According to HSE06, Na3MnH6 [R-3] has an E$_{form}$ of -0.12 eV atom⁻¹. According to SevenNet-l3i5 (machine-learned potential), cubic HfPdCuIn [F$\bar{4}$3m] has an E$_{form}$ of -0.47 eV atom⁻¹. At the HSE06 level, rhombohedral ordered Sc$_{0.25}$In$_{0.5}$Al$_{0.25}$N [R3m] shows a computed minimum direct band gap of 2.852 eV. According to BEEF-vdW, tetragonal KPd$_2$P$_2$ [I4/mmm] (remark: without LO-TO splitting) has a highest phonon wavenumber at q = 0 (without LO–TO splitting) of 268 cm⁻¹. At the PBEsol level, ThCs2Br5I [I4mm] (uniaxial strain ∥ [100]: -0.8%) shows an E(ε) − E(0) of 0.112 meV atom⁻¹ and a σ$_{uniaxial}$ (tensile > 0) of -0.115 GPa. According to PBEsol, rhombohedral ordered AlP$_{0.75}$As$_{0.25}$ [R$\bar{3}$m] (remark: without LO-TO splitting) has a highest phonon wavenumber at q = 0 (without LO–TO splitting) of 358 cm⁻¹. According to SCAN+rVV10, rhombohedral Ga$_2$SnPbSe$_2$ [R3m] has an average DOS within approximately ±0.2 eV of the Fermi level of 0.240 states/eV per atom. At the PBEsol level, tetragonal SrBe$_2$P$_2$ [I4/mmm] shows a compression modulus of 75 GPa. At the r²SCAN level, rhombohedral Ti$_2$GaC [R$\bar{3}$m] shows a volume of 13.6 Å^3/atom. According to TM, hexagonal WRh$_3$ [P6$_3$/mmc] has a volume of 14.1 Å^3/atom. Experimentally, WRh3 (P63/mmc) has a volume of 14.00 Å³/atom (diffraction). At the r²SCAN level, B1 strontia (+2.4% (110) biaxial strain) shows a ρ$_{calc}$ of 4.819 g cm⁻³, an average nearest-neighbour interatomic distance of 2.598 Å, a minimum distance from O to its nearest neighbors of 2.598 Å, a maximum first-shell O–neighbour separation r$_{max}$ of 2.647 Å and an out-of-plane strain normal to (110) of -1.402 %. As measured, unstrained SrO (rock salt, Fm-3m) has a density of 4.99 g/cm³ (300 K, X-ray density). According to PET-OMat-S (machine-learned potential), orthorhombic IrSi$_2$ [Pnnm] has a volume of 15.7 Å^3/atom.